First-principles data

r²SCAN+rVV10 predicts that 1T-TiSe₂ has an atomic volume of 22 Å^3/atom. In experiments on it, the volume is 21.60 Å³/atom (diffraction).
PET-OMAD-S (machine-learned potential) predicts that SnSi₂O₆ [C2] (-2% uniaxial strain along [100]) has an atomic volume of 14 Å^3/atom.
EAM (force field) predicts that FeCoNi [Imm2] (+1% uniaxial strain along [010]) has an atomic volume of 11 Å^3/atom.
PBE gives Y [R3̄m] (at 6 GPa) an atomic volume of 29 Å^3/atom. In the lab, Y (P63/mmc) at ambient pressure shows a volume of 33.18 Å³/atom (diffraction).
PBEsol predicts that InAlS₃ [P6₃/mmc] (-0.5% uniaxial strain along [11-20]) has an atomic volume of 20 Å^3/atom.
r²SCAN+rVV10 predicts that TiReS₄ [P6̄m2] (at 1 GPa) has an atomic volume of 18 Å^3/atom.
GFN1-xTB (tight binding) predicts that WMoSe₄ [P6̄m2] (remark: doubtful: it relaxed to a cell whose proportions differ from the given one's by over 8%) has an atomic volume of 19 Å^3/atom.
PBE gives Sc3InN4 [Pm-3m] an atomic volume of 12 Å^3/atom.
PBEsol gives rock-salt HfC [Fm-3m] (-1% biaxial strain in the (001) plane) an atomic volume of 12 Å^3/atom.
MACE-MPA-0 (machine-learned potential) predicts that β-Nb₂N has an atomic volume of 14 Å^3/atom.
PBEsol predicts that TiTaC₂ [P6₃mc] has an atomic volume of 12 Å^3/atom.
rigid-ion Morse (force field) predicts that MgGeO₃ [R32] (-2.4% biaxial strain in the (0001) plane) has an atomic volume of 9 Å^3/atom. Experimentally, unstrained MgGeO3 (C2/c) has a volume of 10.88 Å³/atom (293 K, diffraction).
PET-OMat-S (machine-learned potential) predicts that CoIr₂Si₆ [I4/mmm] has an atomic volume of 15 Å^3/atom.
r²SCAN+D4 gives WZ InP (+2% uniaxial strain along [0001]) an atomic volume of 26 Å^3/atom. Experimentally, unstrained InP (F-43m) has a volume of 25.27 Å³/atom (diffraction).
PET-OMat-S (machine-learned potential) gives Co5CuSn6 [P-3m1] an atomic volume of 18 Å^3/atom.
PBE gives MgZn₃O₄ [Pm] an atomic volume of 12 Å^3/atom.